Simulation summary

Q: What does PBEsol give for perovskite potassium trifluoroferrate(II) (remark: not the ground state)?
A: The maximum local spin moment is 3.288 Bohr magnetons.
In the lab, it shows an ordered moment of 4.4 μB (perovskite, for Fe, neutron diffraction).

Q: What does PBEsol give for Li2MnNb3O8 (R3m)?
A: The maximum local spin moment is 3.926 Bohr magnetons.

Task: estimate the PBE+U result for CaLaFe₃O₇ (Cmm2).
Answer: maximum local spin moment 4.160 Bohr magnetons

Q: What does r²SCAN give for Sr₅V₂BiO₁₀ (Cm)?
A: The maximum local spin moment is 1.630 Bohr magnetons.

Task: estimate the PBE+U result for Ba₂VGe₂O₈ (P4bm).
Answer: maximum local spin moment 1.040 Bohr magnetons

Task: estimate the LDA result for MgCr₄O₈ (F4̄3m).
Answer: maximum local spin moment 2.629 Bohr magnetons

Task: estimate the optB88-vdW result for ScBi₂FeO₆ (R3) (-1.5% uniaxial strain along [0001]) (remark: not the ground state).
Answer: maximum local spin moment 3.925 Bohr magnetons

Task: estimate the PBE result for MoCoB (Pnma).
Answer: maximum local spin moment 0.000 Bohr magnetons

Q: What does PBEsol+U give for K3Mn2Cl7 (I4/mmm)?
A: The maximum local spin moment is 4.579 Bohr magnetons.

Q: What does PW91 give for La₂FeSiO₆ (P1̄) (remark: not the ground state)?
A: The maximum local spin moment is 3.477 Bohr magnetons.

Task: estimate the r²SCAN result for KMnV₂O₇ (P2/c).
Answer: maximum local spin moment 3.710 Bohr magnetons

Q: What does HSE06 give for ZnMnO₃ (I4/mcm)?
A: The maximum local spin moment is 2.806 Bohr magnetons.

Task: estimate the MS2 result for nickelous oxide (NiO) (R3̄m).
Answer: maximum local spin moment 1.573 Bohr magnetons
When it is measured, the ordered moment is 1.8 μB (NaCl type, rhombohedrally distorted, for Ni).

Task: estimate the HSEsol result for PbRu₂SnO₆ (P4/mmm) (remark: doubtful).
Answer: maximum local spin moment 1.071 Bohr magnetons

Task: estimate the r²SCAN result for NaLiV₂O₆ (C2/c).
Answer: maximum local spin moment 0.000 Bohr magnetons

Task: estimate the PBEsol result for Ca₂CdNiO₆ (P4/mmm) (remark: doubtful).
Answer: maximum local spin moment 0.490 Bohr magnetons

Q: What does PW91 give for LiAsCr₄O₈ (Imm2)?
A: The maximum local spin moment is 2.653 Bohr magnetons.

Task: estimate the PBE+U result for KNiV₂O₇ (P2/c).
Answer: maximum local spin moment 1.320 Bohr magnetons

Task: estimate the LDA+U result for olivine lithium iron(II) phosphate (remark: not the ground state).
Answer: maximum local spin moment 3.659 Bohr magnetons
As measured, it has an ordered moment of 4.09 μB (olivine, orthorhombic, for Fe, quoted from earlier work).

Task: estimate the PBE+U result for RbCr8O16 (P-1).
Answer: maximum local spin moment 2.500 Bohr magnetons

Task: estimate the PBEsol result for Cs2Ni2Cl3I3 (Cm) (spins ferromagnetic).
Answer: maximum local spin moment 1.374 Bohr magnetons

Q: What does PBE0 give for LiCoF₄ (I4₁/amd)?
A: The maximum local spin moment is 3.246 Bohr magnetons.
In the lab, LiCoF4 (P21/c) shows an ordered moment of 3.62 μB (for Co, at 2 K, by neutron diffraction, on a powder).

Task: estimate the r²SCAN result for MoCrSi2 (P21) (-2.4% biaxial strain in the (001) plane, other dimensions held) (remark: doubtful).
Answer: maximum local spin moment 1.677 Bohr magnetons

Task: estimate the PBE+U result for Eu₂Ag₅Al₅ (Pmmm).
Answer: maximum local spin moment 6.730 Bohr magnetons

Task: estimate the HSEsol result for Ba2Mn2Bi2O (P63/mmc) (remark: not the ground state).
Answer: maximum local spin moment 3.840 Bohr magnetons

Q: What does PBE give for Ni3BAs (Cmcm)?
A: The maximum local spin moment is 0.000 Bohr magnetons.

Task: estimate the PBEsol result for K2MnF4 (I4/mmm) (+0.75% uniaxial strain along [110]).
Answer: maximum local spin moment 4.378 Bohr magnetons, strain energy 0.088 meV per atom and tension-positive uniaxial stress 0.318 GPa
Measurements on unstrained K2MnF4 (tetragonal, I4/mmm) find an ordered moment of 4.5 μB (for Mn, neutron diffraction).

Task: estimate the PBEsol result for CoCaCr₄O₈ (F4̄3m) (remark: not the ground state).
Answer: maximum local spin moment 2.853 Bohr magnetons

Q: What does LDA (VWN) give for CdCl2-type nickelous chloride?
A: The maximum local spin moment is 1.414 Bohr magnetons.
When it is measured, the ordered moment is 2.11 μB (CdCl2 type, for Ni).

Task: estimate the PBE+U result for Na₃Co₃MnO₈ (R3̄m).
Answer: maximum local spin moment 3.130 Bohr magnetons

Task: estimate the PBE+U result for K₂NiSi₂O₆ (Fdd2).
Answer: maximum local spin moment 1.800 Bohr magnetons

Task: estimate the LDA result for tolbachite (copper dichloride) (C2/m).
Answer: maximum local spin moment 0.459 Bohr magnetons
In experiments on it, the ordered moment is 0.5 μB (monoclinic layered, for Cu, 2 K, neutron powder diffraction).